With r2SCANh, we obtain for tetragonal CuBeO2 in P4_2/mmc a net magnetic moment μ of 0.00 μB/atom.
With Boltzmann equation in PET-OMat, on a structure that the potential relaxed and DFT didn't, we obtain for tetragonal MgNiO2 in P4/mmm (temperature: 300, grain: 20) (remark: without scattering by spins) a BTE-calculated LTC along the b axis at 300 K using a machine-learning force field (MLFF) of 34.03 W/mK, a c-axis phonon thermal conductivity κ_ph at T = 300 K (Boltzmann transport equation, MLFF) of 30.88 W/mK and a direction-averaged κ_L for 20 nm grains at 300 K from the phonon BTE with an MLIP of 9.19 W/mK.
With PBEsol, with HSE06's band energies, we obtain for rhombohedral TmBiO3 in R-3 (carriers: electrons) an electron mobility along the highest-mobility axis (full matrix elements) of 68 cm2/V·s, a μ_e ⊥ c (tetragonal, trigonal or hexagonal) of 24 cm2/V·s, an electron mobility along the c axis of 68 cm2/V·s, a weighted electron mobility μ(m*_DOS/m_e)^(3/2) of 30 cm2/V·s, a momentum relaxation time τ_m of electrons of 16 fs and a magnitude of the Seebeck coefficient at an electron concentration of 10¹⁸ cm⁻³ in that model of 420 μV K⁻¹.
With HSE06 with spin-orbit coupling where it matters, averaged at 300 K, over all directions, we obtain for monoclinic PbSn3O8 in P2 (carriers: both) an average effective mass of holes with the HSE06 hybrid functional of 3.88 m_0.
Calculations on a (20-1)-oriented surface of monoclinic Cs3AlBi2 in C2/m with r2SCAN+rVV10 yield a surface formation energy of 0.18 J m-2.
Calculations on the (10-13) surface of alpha-Zr in P63/mmc with r2SCAN+D4 yield a work function Φ of 3.51 eV. Measurements on Zr (P63/mmc) find a work function of 3.93 eV (mean of literature values).
With r2SCAN+U, we obtain for triclinic CuPtF4 in P-1 a density ρ of 7.40 g/cm³, a ΔE vs. competing phases of 110 meV per atom and a DOS(E_F) of 0.36 per eV per atom.
With r2SCAN+D4, we obtain for a (010)-oriented surface of orthorhombic LaBiTe5 in Cmcm a work function Φ of 5.08 eV.
With Boltzmann equation in r2SCAN, we obtain for orthorhombic Y2TiO5 in Pnma (temperature: 300) an average lattice thermal conductivity at 300 K from the Boltzmann transport equation with r2SCAN of 7.73 W/mK, a minimum over directions of the r2SCAN lattice thermal conductivity (LTC) at 300 K of 6.30 W/mK, a r2SCAN Boltzmann-transport lattice thermal conductivity anisotropy (highest/lowest direction) at 300 K of 1.67, a r2SCAN BTE mode-averaged phonon linewidth normalized by frequency at 300 K of 1.96 % and a relative coherence contribution to the lattice thermal conductivity at 300 K (BTE, r2SCAN) of 7.46 %.
With r2SCAN meta-GGA, we obtain for orthorhombic CaCoO3 in Imma a formation enthalpy of -1.95 eV/atom.
With r2SCAN+rVV10, we obtain for a (111)-oriented surface of tetragonal TbPbSn2 in P4/mmm a surface formation energy of 0.61 J m-2.
Calculations on Nb5SiSb2 in Cmcm with r2SCAN+rVV10 yield a net magnetic moment μ of 0.00 μB/atom.
Calculations on rhombohedral SrBiFeTiO6 in R3 with r2SCAN+U yield an average volume per atom of 12.2 Å3/atom.
With r2SCAN meta-GGA, we obtain for ZnGaSbTe in Pmc21 a formation enthalpy of -0.32 eV/atom.
With HSE06 hybrid DFT, we obtain for tetragonal Cu4TiS4 in I-42m a calculated min. direct gap of 2.80 eV, a density ρ of 4.48 g/cm³ and a ΔE vs. competing phases of -63 meV per atom.
With r2SCAN+rVV10, we obtain for tetragonal SnSb2 in P4/mmm a bulk modulus B of 61 GPa.
With HSE06 hybrid DFT, we obtain for K10Zn4Ge4Se3S14 in I-4m2 a net magnetic moment μ of 0.00 μB/atom.
Calculations on monoclinic SnTa2O6 in C2/c (temperature: 300) with Boltzmann equation in r2SCAN yield a directionally averaged lattice contribution to the thermal conductivity at 300 K (DFT, r2SCAN) of 3.2 W/mK, a lowest directional κ_L at 300 K (r2SCAN, phonon BTE) of 2.57 W/mK, a r2SCAN Boltzmann-transport lattice thermal conductivity anisotropy (highest/lowest direction) at 300 K of 1.65, a mean relative phonon linewidth at 300 K (r2SCAN) of 3.1 % and a relative coherence contribution to the lattice thermal conductivity at 300 K (BTE, r2SCAN) of 14.80 %.
With HSE06 hybrid DFT, we obtain for orthorhombic MgBe2O3 in Pbcn a calculated min. direct gap of 6.99 eV, a density ρ of 3.07 g/cm³ and a ΔE vs. competing phases of 58 meV per atom.
With HSEsol, we obtain for cubic YPtSb (yttrium platinum antimonide) in F-43m a calculated min. direct gap of 1.04 eV, a density ρ of 9.77 g/cm³ and a ΔE vs. competing phases of -202 meV per atom. Experimentally, YPtSb (F-43m) has a band gap of 0.16 eV (high-temperature resistivity).
Calculations on monoclinic YSc5N6 in C2/m with r2SCAN meta-GGA yield a formation enthalpy of -2.10 eV/atom.
With HSE06 hybrid DFT, we obtain for hexagonal KI (potassium iodide) in P6_3/mmc a calculated band gap of 4.85 eV. Measurements on KI (Fm-3m) find a band gap of 6.17 eV.
With r2SCAN meta-GGA, we obtain for a (0001)-oriented surface of hexagonal MgHf3N4 in P6_3/mmc a work function Φ of 3.69 eV.
With r2SCAN meta-GGA, we obtain for orthorhombic SnO2 (tin dioxide) in Pbca a density ρ of 6.61 g/cm³, a ΔE vs. competing phases of 62 meV per atom and an energy of cohesion of 4.79 eV/atom. In the lab, SnO2 (P42/mnm) shows a cohesive energy of 1381.1 kJ/mol, or 4.7714 eV per atom (standard enthalpy of atomisation at 298 K). In the lab, SnO2 (cassiterite, P42/mnm) shows a density of 6.99 g/cm³ (pure material).